Simulation summary

NaCaSbCl6 (space group P312)
functional: PBEsol
harmonic mean of the directional hole effective masses: 1.566 m_e

intermetallic HfTi2Ga4 (space group Immm)
functional: HSE06
frequency of the lowest Γ-point optical mode (negative values denote imaginary frequencies): 67.12 cm⁻¹

Ba2SiO4 (space group P2_1/m), (100) plane strained biaxially by -3.6%, remaining dimensions unchanged
functional: LDA
CBM effective mass: 0.45 m_e

Cu3Sn4GeO8 (space group Pm), external pressure of 3 GPa
functional: rev-vdW-DF2
mean atomic volume: 14.4 Å³ per atom

K2PbCl4 (space group C2/m), +0.8% biaxial strain in the (001) plane
functional: r2SCAN
strain energy Es: 0.178 meV per atom
mean in-plane normal stress in the tension-positive convention: 0.220 GPa

Ni5CuSb2 (space group R-3m), R-3m order with 50% unlike pairs
functional: PBEsol
mean atomic volume: 13.2 Å³ per atom

In8As7Sb (space group P-4m2)
functional: HSE12
calculated band gap: 0.56 eV

Cd2GeSiN4 (space group I-42m), +3% biaxial strain parallel to (001)
functional: r2SCAN
harmonic mean of the directional hole effective masses: 1.686 m_e
strain energy Es: 17.52 meV per atom
mean in-plane normal stress in the tension-positive convention: 7.389 GPa

intermetallic TaRu4Al3 (space group P4/mmm)
functional: r2SCAN
C33: 414.4 GPa
C44: 118.9 GPa
polycrystalline Poisson's ratio ν (Hill average): 0.275
longitudinal wave velocity of the polycrystalline aggregate: 6.389 km/s
shear sound speed (polycrystalline): 3.559 km/s
Debye temperature from elastic constants: 490.9 K

CaMnAsH (space group P4/nmm), external pressure of 15 GPa
functional: LDA
density of states N(E) averaged over approximately EF ± 0.2 eV: 0.361 states/eV per atom
spin polarisation near the Fermi level: -9.86 %
largest atomic spin magnetic moment: 1.506 Bohr magnetons
magnetocrystalline anisotropy energy E_MCA (positive favors an easy axis): 0.073 meV per atom
magnetocrystalline anisotropy constant K (K > 0 for an easy axis): 0.935 MJ/m³
orbital contribution to the magnetic moment of the most magnetic element: 0.040 Bohr magnetons

A15 W, -1.5% axial strain in the [110] direction
functional: r2SCAN
mean atomic volume: 16.1 Å³ per atom
expt.: unstrained W (Pm-3n): volume 16.42 Å³/atom (diffraction)

intermetallic Co2AuSn4 (space group R-3m), external pressure of 2.5 GPa
functional: LDA
density of states N(E) averaged over approximately EF ± 0.2 eV: 0.508 states/eV per atom

manganese sulfide MnS2 (space group P-3m1)
functional: rev-vdW-DF2+SOC
net magnetization: 0.94 Bohr magnetons per atom

mercury molybdenum oxide HgMoO4 (space group P2/c)
functional: PBEsol
formation energy: -1.48 eV/atom

LiMgLa2Rh2Si4 (space group C222)
functional: r2SCAN
density of states N(E) averaged over approximately EF ± 0.2 eV: 0.588 states/eV per atom

Ba2Sr2SiGeS8 (space group Pm)
functional: PBEsol
harmonic mean of the directional hole effective masses: 0.610 m_e

Sc2ZrNiCu2Al3 (space group Amm2)
functional: r2SCAN
mean atomic volume: 16.2 Å³ per atom

Ir2AgRh3Ni2Al8 (space group Amm2)
functional: r2SCAN
density of states N(E) averaged over approximately EF ± 0.4 eV: 0.375 states/eV per atom

Cr5Mo4Fe (space group P4/mmm)
functional: SevenNet-l3i5 (machine-learned potential)
remark: without LO-TO splitting
maximum zone-center phonon frequency (no LO-TO splitting): 274 cm⁻¹

barium manganese osmium oxide BaMnOsO6 (space group P312), -3% biaxial strain parallel to (0001)
functional: PBEsol
largest atomic spin magnetic moment: 2.399 Bohr magnetons

sodium gold cobalt oxide Na2AuCoO4 (space group Pm), +2% biaxial strain parallel to (100)
functional: PBEsol
largest atomic spin magnetic moment: 1.498 Bohr magnetons
strain energy Es: 2.697 meV per atom
mean in-plane normal stress in the tension-positive convention: 1.750 GPa

AsTe2 (space group C2/m)
functional: rev-vdW-DF2
mean atomic volume: 30.7 Å³ per atom

silver tin selenide Ag2SnSe3 (space group Cmc2_1), -3% biaxial strain parallel to (001)
functional: PBE0
calculated band gap: 1.27 eV
expt.: unstrained Ag2SnSe3 (phase not stated): band gap 0.81 eV (293 K, photoelectric measurements)

intermetallic PtCuGaZn (space group F-43m), at the lattice parameters of PtCuGaAl
functional: vdW-DF2
density of states N(E) averaged over approximately EF ± 0.2 eV: 0.282 states/eV per atom
⟨vF⟩: 11.26 10⁵ m/s

CO2 (space group P4_2/mnm), external pressure of 4 GPa
functional: HSE06+D3
calculated band gap: 8.51 eV

intermetallic Mg3Pt2Al4 (space group C2/m)
functional: SevenNet-0 (machine-learned potential)
bulk modulus K: 81 GPa

intermetallic Ti3V3MoNi (space group R-3)
functional: PBEsol
mean atomic volume: 14.1 Å³ per atom

NiPtIr12 (space group P-1)
functional: HSE06
calculated band gap: 0.00 eV

AlGa3Sb2As2 (space group R3m)
functional: MACE-MPA-0 (machine-learned potential)
remark: without LO-TO splitting
maximum zone-center phonon frequency (no LO-TO splitting): 303 cm⁻¹

intermetallic Sr2ErPt4Ga3 (space group P-4m2)
functional: SevenNet-l3i5 (machine-learned potential)
mean atomic volume: 21.7 Å³ per atom

HfZrMoN2 (space group Cm)
functional: SOGGA
mean atomic volume: 12.7 Å³ per atom

Cs2TaCl4I2 (space group I4/mmm)
functional: HSE06
density of states N(E) averaged over approximately EF ± 0.2 eV: 0.844 states/eV per atom